Calculated properties

Within PBEsol, Cu₃TaAs₂I₂ (Cmm2, #35) is found to have a directional harmonic mean hole mass ⟨1/mh*⟩⁻¹ of 0.422 m₀, a G_Hill of 19.44 GPa, an E_VRH of 48.42 GPa, a ν_VRH of 0.245 and a polycrystalline longitudinal sound velocity of 2.937 km/s.
Within MACE-MPA-0+D3(BJ) (machine-learned potential), trigonal Se (P3₁21, #152) (uniaxial [11-20] strain of +2%) is found to have a ΔE vs. the undeformed cell of 0.447 meV atom⁻¹ and a uniaxial stress (tension positive) of 0.251 GPa.
Within PBE, a sheet of VHfS2Se2 (-1% uniaxial strain along a shortest lattice vector) (remark: doubtful) is found to have a vacuum work function of 5.43 eV.
Ga₄TeSe₂S (P3m1, #156) (+1% [11-20] uniaxial strain, lateral dimensions fixed) was studied in PBE+D3(BJ), where its conduction-band effective mass equals 0.11 m₀.
rock-salt InN (ε_biax = +0.8% in the (001) plane) was studied in RPBE, where its ΔE vs. the undeformed cell equals 1.358 meV atom⁻¹ and its mean in-plane stress σ∥ (positive = tensile) equals 1.758 GPa.
Within PET-OMat-S (machine-learned potential), HfSnTi2O8 (P2) is found to have a frequency of the lowest Γ-point optical mode (negative values denote imaginary frequencies) of 107.1 1/cm.
Within PBE, SrBaZr₂O₆ (Pmm2, #25) is found to have a V/N of 14.9 Å³/atom.
Zr6Ir7Ni8Al8 (Fm-3m) was studied in PBE, where its V/N equals 15.2 Å³/atom.
Within PET-OMAD-S (machine-learned potential), YScGaN₃ (P3m1, #156) is found to have a V/N of 11.6 Å³/atom.
Rb₂PbCdBr₆ (P4/mmm, #123) was studied in PBEsol, where its directional harmonic mean hole mass ⟨1/mh*⟩⁻¹ equals 0.184 m₀.
Ir₃O₈ (Cmmm, #65) was studied in r²SCAN (remark: doubtful: it includes the strain energy of another functional's geometry), where its ΔHf equals -0.48 eV per atom.
Within LDA, B2 FeAl is found to have a V/N of 11.1 Å³/atom. As measured, FeAl (Pm-3m) has a volume of 12.32 Å³/atom (diffraction).
RuIr₂NbO₈ (Imm2, #44) (under +1.5% shear between [100] and [010]) was studied in r²SCAN, where its average DOS within approximately ±0.4 eV of the Fermi level equals 0.388 states/eV per atom.
ordered PbS₀.₅Se₀.₅ (C2/m, #12) was studied in LDA (remark: doubtful: the gap is so narrow that the bands may be inverted), where its directional harmonic mean hole mass ⟨1/mh*⟩⁻¹ equals 0.109 m₀.
Within PBE+D2, NiPTe₃ (C2/m, #12) (remark: doubtful: it includes the strain energy of another functional's geometry) is found to have a ΔHf of 0.03 eV per atom.
L12 Ni₃Fe was studied in PBE, where its average DOS within approximately ±0.2 eV of the Fermi level equals 0.750 states/eV per atom, its mean magnitude of the group velocity on the Fermi surface equals 2.978 10⁵ m/s, its electron spin polarization in an energy window around EF equals -58.42 %, its G_Hill equals 97.87 GPa, its E_VRH equals 252.2 GPa and its C11 equals 281.9 GPa. In the lab, Ni3Fe (Pm-3m) shows a C11 of 246 GPa (298 K).